First-principles data

HSE06 run on Al8SiO14 [Pmc21] finished: theoretical smallest valence-to-conduction band separation at the same k-point = 5.12 eV
HSE06 run on LiCdCl3 [C2/m, monoclinic] finished: theoretical smallest valence-to-conduction band separation at the same k-point = 5.30 eV, theoretical Eg (with SOC) = 5.17 eV
HSE06 run on half-Heusler LiMgP [F-43m] finished: theoretical smallest valence-to-conduction band separation at the same k-point = 3.29 eV
HSE06 run on LiMgH3 [R3c, rhombohedral] finished: theoretical smallest valence-to-conduction band separation at the same k-point = 5.45 eV
HSE06 run on Ba3Y2O6 [I4/mmm] finished: theoretical smallest valence-to-conduction band separation at the same k-point = 3.99 eV
HSE06 run on Ruddlesden-Popper Ba2ZrO4 [I4/mmm, tetragonal] finished: theoretical smallest valence-to-conduction band separation at the same k-point = 4.78 eV
HSE06 run on Zn5Te4Se [P3m1, trigonal] finished: theoretical smallest valence-to-conduction band separation at the same k-point = 1.51 eV
HSE06 run on In5As3S3 [Pmm2, orthorhombic] finished: theoretical smallest valence-to-conduction band separation at the same k-point = 1.00 eV
HSE06 run on LiV3O6 [R3, rhombohedral] finished: theoretical smallest valence-to-conduction band separation at the same k-point = 1.32 eV
r2SCAN run on orthorhombic CdP2 finished: theoretical smallest valence-to-conduction band separation at the same k-point = 1.92 eV; vs lab value: CdP2 (P43212): band gap 2.02 eV (single crystal, 293 K)
HSE06 run on ZnCr2Se4 [Fd-3m] finished: theoretical smallest valence-to-conduction band separation at the same k-point = 1.36 eV; vs lab value: optical gap 1.28 eV (spinel, absorption edge)
HSE06 run on SrIrO4 [C2/c] finished: theoretical smallest valence-to-conduction band separation at the same k-point = 1.92 eV
HSE06 run on Mo2TeS3 [P3m1] finished: theoretical smallest valence-to-conduction band separation at the same k-point = 1.14 eV, theoretical Eg (with SOC) = 0.56 eV
r²SCANh run on LaBi3Ni4O12 [P1, triclinic] finished: theoretical smallest valence-to-conduction band separation at the same k-point = 0.99 eV, density = 8.79 g/cm³, energy relative to competing phases = 59 meV atom⁻¹
r²SCANh run on ZnAsP [I2_12_12_1, orthorhombic] finished: theoretical smallest valence-to-conduction band separation at the same k-point = 2.29 eV, density = 4.76 g/cm³, energy relative to competing phases = 111 meV atom⁻¹
HSE06 run on defect chalcopyrite ZnGa2Te4 [I-4, tetragonal] finished: theoretical smallest valence-to-conduction band separation at the same k-point = 1.99 eV; vs lab value: band gap 1.35 eV (defect chalcopyrite, 298 K, structure uncertain)
r²SCANh run on Ba2NF [R-3m, rhombohedral] finished: theoretical smallest valence-to-conduction band separation at the same k-point = 1.80 eV, theoretical Eg (with SOC) = 1.79 eV, density = 5.58 g/cm³, energy relative to competing phases = 0 meV atom⁻¹
HSE06 run on chalcopyrite CdSiAs2 [I-42d] finished: theoretical smallest valence-to-conduction band separation at the same k-point = 1.51 eV; vs lab value: band gap 1.55 eV (chalcopyrite)
HSE06 run on orthorhombic Sr2Ge [Pnma] finished: theoretical smallest valence-to-conduction band separation at the same k-point = 0.81 eV, theoretical Eg (with SOC) = 0.81 eV
HSE06 run on LiVMoO6 [Cm, monoclinic] finished: theoretical smallest valence-to-conduction band separation at the same k-point = 4.21 eV, theoretical Eg (with SOC) = 4.15 eV
HSE06 run on Gd3NCl6 [P-1, triclinic] finished: theoretical smallest valence-to-conduction band separation at the same k-point = 4.98 eV
HSE06 run on chalcopyrite MgSiAs2 finished: theoretical smallest valence-to-conduction band separation at the same k-point = 1.81 eV; vs lab value: optical gap 1.83 eV (at an unstated temperature)
HSE06 run on CsAlS2 [C2/c, monoclinic] finished: theoretical smallest valence-to-conduction band separation at the same k-point = 4.54 eV
r²SCAN0 run on BaBe(PO4)F [Cc, monoclinic] finished: theoretical smallest valence-to-conduction band separation at the same k-point = 9.68 eV, density = 4.40 g/cm³, energy relative to competing phases = -17 meV atom⁻¹; vs lab value: BaBe(PO4)F (babefphite, P1): density 4.325 g/cm³ (calculated from cell, X-ray cell)